First-principles data

Q: What does r²SCAN give for monoclinic W2MoGeSi5 [Cm, monoclinic] (+3% equibiaxial strain in (100))?
A: The longest center-to-vertex distance in the Mo coordination polyhedron is 2.701 angstrom and the ε⊥ (normal to the (100) plane) is -0.882 %.

Task: estimate the r²SCAN result for Ge2N2O [Cmc21].
Answer: average volume per atom 13.8 Å^3/atom
When it is measured, the volume is 13.68 Å³/atom (diffraction).

Task: estimate the PBEsol+D3 result for trigonal CdHgZnS3 [P3m1, trigonal].
Answer: theoretical VBM–CBM gap 0.44 eV

Q: What does r²SCAN+rVV10 give for orthorhombic Sc4AlN5 [Immm, orthorhombic]?
A: The enthalpy of formation is -2.05 eV per atom.

Task: estimate the WC result for trigonal LiAu2 [P-3m1, trigonal].
Answer: theoretical VBM–CBM gap 0.00 eV

Q: What does GGA-PBE give for orthorhombic SiGe [Pmma, orthorhombic] (-2% equibiaxial strain in (010))?
A: The lowest Γ-point phonon frequency excluding acoustic modes (imaginary reported as negative) is 95.71 cm⁻¹.

Q: What does GGA-PBE give for tetragonal Li3PS2Se2 [P-42_1m, tetragonal] (Cmm2 ordering, 29% unlike pairs) (remark: doubtful: the cells may differ in a second way, such as a distortion that only some of them made, so their differences needn't come from the stated change)?
A: The average volume per atom is 21.6 Å^3/atom.

Q: What does PBE+D3(BJ) give for trigonal GaBP2 [P3m1, trigonal] (+1.6% equibiaxial strain in (0001))?
A: The CBM effective mass is 0.33 m_e.

Task: estimate the DFT-LDA result for rhombohedral Ga2AlB3N6 [R3, rhombohedral] (under 1.5 GPa pressure).
Answer: harmonic average of the effective mass of holes over crystal directions 1.125 m_e

Q: What does PBE+D3(BJ) give for Sb [Cmce] (at 2 GPa)?
A: The a is 4.303 angstrom, the cell parameter along the b axis is 11.75 angstrom, the lattice parameter c is 4.436 angstrom, the calculated density is 7.212 g/cm3, the mean distance to the closest neighbouring atom is 2.873 angstrom and the average distance from the Sb site to its 3 nearest neighbors is 2.902 angstrom.
Experiment gives Sb (Cmce) a = 4.3, c = 4.7 Å (film, 2.1 nm, LEED, on the paper's own axes). Experiment gives Sb (R-3m) at ambient pressure a density of 6.62 g/cm³ (as-cast).

Q: What does r²SCAN give for orthorhombic YScGaN3 [Imm2, orthorhombic]?
A: The calculated density is 5.667 g/cm3, the mean distance to the closest neighbouring atom is 2.202 angstrom, the a is 3.209 angstrom, the cell parameter along the b axis is 4.693 angstrom, the lattice parameter c is 9.556 angstrom and the average distance from the Ga site to its 6 nearest neighbors is 2.249 angstrom.

Q: What does r²SCAN give for hexagonal Mn3Co3AsP2 [P-62m, hexagonal] ([1-100]–[11-20] shear strain: +6.75%)?
A: The total magnetic moment per atom is 1.06 μB/atom.

Task: estimate the GGA-PBE result for SbO2Br [P4/mmm].
Answer: enthalpy of formation -0.72 eV per atom

Task: estimate the PET-MAD-S 1.6 (machine-learned potential) result for orthorhombic Ga3NAs2 [Imm2, orthorhombic].
Answer: average volume per atom 18.3 Å^3/atom

Task: estimate the MACE-MPA-0 (machine-learned potential) result for SrCaTi2O6 [P4/mmm].
Answer: average volume per atom 12.0 Å^3/atom

Task: estimate the r²SCAN result for rhombohedral K2ClBr [R-3m, rhombohedral] (-0.5% equibiaxial strain in (0001)).
Answer: average volume per atom 33.3 Å^3/atom